First-principles data

* InGaO3 (R3c), -1.6% biaxial strain in the (11-20) plane: HSE06@PBE calculated Eg 3.41 eV [measured: unstrained InGaO3 (β-Ga2O3 type, C2/m): band gap 3.3 eV (approximate)]
* diamond-cubic germanium: GGA-PBE empirically estimated Vickers hardness 6.655 GPa, longitudinal acoustic velocity (polycrystalline average) 4.839 km s⁻¹, isotropic aggregate VS 2.953 km s⁻¹, Debye temperature (elastic) 337.2 K [measured: Knoop hardness 7.65 GPa, longitudinal speed of sound 5400 m/s, transverse speed of sound 3.2 km/s (cubic), Debye temperature 374 K (pure)]
* GeBi2Sb2Te7 (No. 156): rVV10 heat of formation -0.16 eV per atom
* CdNi3O4 (No. 12), +2.25% shear strain between [100] and [001]: GGA-PBE calculated Eg 0.00 eV
* Hf3ZrC4 (R-3m), -2.25% uniaxial strain along [0001], other dimensions held: GGA-PBEsol D(E) averaged from about 0.2 eV below to about 0.2 eV above EF 0.141 states/eV per atom
* Pb2HfZrO6 (No. 160), at 6 GPa: GGA-PBE a-axis lattice constant 5.836 Å, lattice constant c 14.45 Å, D_calc 9.122 g/cc, mean NN distance 2.114 Å, smallest first-neighbour distance of zirconium 2.030 Å, largest Zr–ligand distance in the first coordination shell 2.154 Å
* VCr7N8 (No. 156): SevenNet-0 (machine-learned potential) (remark: doubtful) elastic modulus C44 143.8 GPa, Poisson's ratio (Hill) 0.297, longitudinal acoustic velocity (polycrystalline average) 8.186 km s⁻¹, isotropic aggregate VS 4.398 km s⁻¹, Debye temperature (elastic) 719.2 K
* IrCo3Si4 (R3): RPBE calculated Eg 0.00 eV
* aluminum diboride (No. 191): r2SCAN meta-GGA (remark: without LO-TO splitting) top zone-centre optical mode 1005 1/cm [measured: highest zone-centre phonon 980 cm⁻¹ (hexagonal AlB2-type, Raman scattering)]
* Sn2S2SeTe (No. 156), +2% biaxial strain in the (0001) plane: PBE+D3(BJ) average volume per atom 25.7 A^3/atom
* petedunnite (CaZnSi2O6), +2.25% shear strain between [100] and [010]: r2SCAN meta-GGA me* 0.42 m₀
* MgAl2SiO6 (P-6m2), at 3 GPa: revPBE average volume per atom 9.8 A^3/atom
* WTe2, sheet, -0.8% uniaxial strain in its plane, at right angles to a shortest lattice vector: HSE06@PBE (remark: doubtful: the step to a band edge, which was taken from another method's bands, may not hold here) CBM depth below vacuum 3.11 eV
* Zr3Ti3C2N4 (No. 8), +2% uniaxial strain along [010]: r2SCAN meta-GGA a-axis lattice constant 16.30 Å, b-axis length 3.218 Å, lattice constant c 5.454 Å, D_calc 6.125 g/cc, mean NN distance 2.184 Å, smallest first-neighbour distance of carbon 2.175 Å
* InAl5P6 (No. 156): rev-vdW-DF2 average volume per atom 21.7 A^3/atom
* monoclinic NaOH (P21/m), -1% biaxial strain in the (001) plane: GGA-PBEsol lowest q = 0 optical phonon frequency ν_opt (minus sign if imaginary) -368.8 1/cm, ε∞ (isotropic average) 2.437, long-wavelength index of refraction (isotropic average) 1.561 [measured: unstrained NaOH (orthorhombic, Cmcm): refractive index 1.457 (at 589 nm, least principal value)]